Within AM05, BeGeAs2 (#8) is found to have a density of states within about 0.4 eV of the Fermi energy of 0.067 states/eV per atom.

Within BLYP, B substituting for C in Hf3CN2 (P-3m1) (1 in 4) (remark: doubtful: it includes the strain energy of another functional's geometry) is found to have a substitution energy E_sub of 0.9 eV.

Within LDA, a neutral vacancy on the nickel sublattice (V_Ni) in wolframite nickel(II) tungstate (24-atom supercell, elemental reference states) (remark: not the ground state; doubtful: it includes the strain energy of another functional's geometry) is found to have a defect formation energy of 2.4 eV.

Within GGA-PBE, the (11-20) surface of NbSiC2 (R3m) (9.6 Å film) is found to have a density of states within about 0.2 eV of the Fermi energy of 0.327 states/eV per atom.

Within optB88-vdW, the (001) surface of Ta2C (tantalum hemicarbide) (#227) (6.6 Å thin film) is found to have a vacuum work function of 4.4 eV.

Within GGA-PBE, the (010) surface of gold aluminum sulfide (AuAlS3) (#9) (22.5 Å thin film) is found to have an ionisation energy of 6.1 eV.

Within AM05, a neutral vacancy on the oxygen sublattice (V_O) (next to 2 Zr) in Pb2ZrTiO6 (PZT 50/50) (#25) (30-atom supercell, elemental reference states) (remark: doubtful: it includes the strain energy of another functional's geometry) is found to have a defect formation energy of 5.3 eV.

Within GGA-PBE, the (11-20) surface of K2ClBr (R-3m) (9.2 Å film) is found to have an ionisation energy of 5.7 eV.

Within GGA-PBEsol, ordered ZnS0.75Te0.25 (#156) is found to have a minimum optical phonon frequency ω_min at the Γ point (imaginary modes negative) of 42.89 1/cm.

Within GGA-PBEsol, ordered Rb0.4K0.6Cl(010) surface (#12) (5.3 Å thin film) is found to have a computed band gap of 4.3 eV.

rutile germania(100) surface (#136) (8.9 Å thin film) was studied in LDA, where its computed minimum direct band gap equals 2.100 eV. In the lab, bulk GeO2 (rutile, P42/mnm) shows a band gap of 4.68 eV.

The (001) surface of HfZrO4 (P21) (15.8 Å film) was studied in GGA-PBE, where its ⟨d_NN⟩ equals 2.064 Å, its geometric slab thickness excluding atomic radii equals 15.08 Å and its shortest interatomic distance equals 1.922 Å.

Within GGA-PBEsol, indium aluminum arsenide (InAl5As6) (#156) is found to have an a of 4.064 Å and a cell length c of 19.92 Å.

Within rev-vdW-DF2, neutral tellurium on the iridium site (Te_Ir) (site 1 of 3) in Ir3Te4Se4 (#2) (33-site supercell) is found to have a density of states within about 0.4 eV of the Fermi energy of 0.368 states/eV per atom.

Within GGA-PBEsol, barium scandium silicide (BaSc4Si3) (#123) is found to have a density of states within about 0.4 eV of the Fermi energy of 0.773 states/eV per atom.

Within GGA-PBE, a neutral Cd vacancy (site 4 of 4) in Cd4Zn2S3Se3 (P3m1) (36-atom cell) is found to have an average nearest-neighbor outward relaxation at the defect site of -0.067 Å and a maximum host-atom displacement Δr_max of 0.134 Å.

A neutral interstitial hydrogen atom (H_i) in SiO2 (silicon dioxide) (#152) (27-site supercell) was studied in r²SCAN, where its computed largest E_g near the Fermi energy equals 3.732 eV and its computed HOMO-LUMO energy gap ΔE_HL equals 1.641 eV. Experiment gives undoped SiO2 (quartz, P3121) a band gap of 9.0 eV (approximate).

A two-dimensional structure of ZrSSe was studied in HSE03, where its computed band gap equals 1.2 eV.

ordered Mg0.75Zn0.25O(110) surface (#123) (10.6 Å thin film) was studied in r2SCANh, where its conduction band minimum below the vacuum level equals 1.6 eV.

Ni (Fm-3m) was studied in GGA-PBEsol, where its average volume per atom equals 10 A^3/atom. In experiments on it, the volume is 10.94 Å³/atom (293 K, diffraction).

Manganese-site indium (In_Mn) in a sheet of manganese nickel chloride (MnNiCl4) (dopant: In, 25%) was studied in GGA-PBEsol, where its vertical height h between the lowest and highest atoms equals 2.787 Å, its average distance from the dopant site to its 6 nearest neighbors equals 2.519 Å and its per-atom area change ΔA/A_0 equals 1.408 %.

Within r2SCAN+D3(BJ), a two-dimensional structure of MgCl2 (magnesium dichloride) (#51) (thickness of 2 layers) is found to have a cleavage energy of 0.2 J/m².

The (101) surface of BaMn2Sb2 (I4/mmm) (4.2 Å film) was studied in r²SCAN (remark: not the ground state), where its vacuum work function equals 4.1 eV.

The (010) surface of TiAl (titanium aluminide) (#12) (13.2 Å thin film) was studied in GGA-PBEsol, where its density of states within about 0.2 eV of the Fermi energy equals 0.742 states/eV per atom.